DFT results

Compound, Space group, Case, Functional, Remark, Result, measured
BiLaRb2S2Te2, P2/m, -, BLYP, -, energy of formation -1.23 eV/atom, -
Ba3Se6Ti2, I4/mmm, -, DFT-LDA, doubtful: it includes the strain energy of another functional's geometry, energy of formation -1.64 eV/atom, -
CdHg4Se3Te2, Imm2, -0.8% biaxial strain in the (001) plane, PET-OMat-S (machine-learned potential), -, volume 32.9 Å³/atom, -
NiAs-type BiPt, P6_3/mmc, -, WC, -, density of states within about 0.4 eV of the Fermi level 0.488 states/eV per atom, -
AuSiSr, P6_3/mmc, -, r2SCAN-L, -, volume 24.7 Å³/atom, -
BaNbO6ScSr, Cm, +1% biaxial strain in the (001) plane, HSE, -, calculated smallest direct gap 4.312 eV, -
AuCo4Lu, F-43m, -, r2SCAN+rVV10, -, volume 13.7 Å³/atom, -
Al2CuISe3, Cm, -, v2-sregTM, -, hole mass (harmonic mean over directions) 1.117 m_e, -
Mg2V2O7, P-1, "+1.6% uniaxial strain along [100], other dimensions held", GGA-PBEsol, -, static permittivity 13.1, "unstrained Mg2V2O7 (P-1): static permittivity 10.5 (polycrystal, microwave dielectric measurement)"
Mn9Co2Pt, P-3m1, -, r²SCAN, -, density of states within about 0.4 eV of the Fermi level 1.273 states/eV per atom, -
N2SrTi, P4/nmm, -, GGA-PBEsol, -, lowest optical phonon at the zone centre (negative if imaginary) 112.0 cm⁻¹; mean lattice thermal conductivity at 300 K 10.17 W/(m K); lattice thermal conductivity across the c axis at 300 K 10.60 W/(m K); lattice thermal conductivity along the c axis at 300 K 9.304 W/(m K); mean lattice thermal conductivity at 300 K with a single isotope of each element 10.24 W/(m K), -
InMoNi6, P4/mmm, -, PET-OMat-S (machine-learned potential), -, shear modulus (Hill average) 77.77 GPa; Young's modulus (Hill average) 204.4 GPa; elastic constant C11 261.0 GPa; elastic constant C12 147.3 GPa; elastic constant C13 145.1 GPa; elastic constant C33 251.1 GPa, -
Al2NbPt, P4/mmm, "+1.5% uniaxial strain along [001], other dimensions held", HSE, without LO-TO splitting, top optical phonon 335 cm-1, -
ordered Sn0.7Si0.3, R3m, -, GFN1-xTB (tight binding), -, volume 30.1 Å³/atom, -
ordered Mg0.25Cd0.75Se, P-43m, on the lattice of MgCd3S4, LAK, -, calculated smallest direct gap 2.284 eV, -
TaTi3, I4/mmm, -, r²SCAN, -, phonon-limited resistivity at 300 K 47.2 μΩ cm, -